When GeSe (Pnma) is measured, the formation enthalpy is -0.26066 eV/atom (298.15 K).
Task: estimate the B3LYP result for alpha-GeSe (space group Pnma) (remark: it relaxed far from the starting structure).
Answer: E_form -0.23 eV per atom

As measured, PtSn (P63/mmc) has a formation enthalpy of -117.2 kJ/mol (298 K, direct calorimetry).
Task: estimate the B3LYP result for hexagonal PtSn.
Answer: E_form -0.61 eV per atom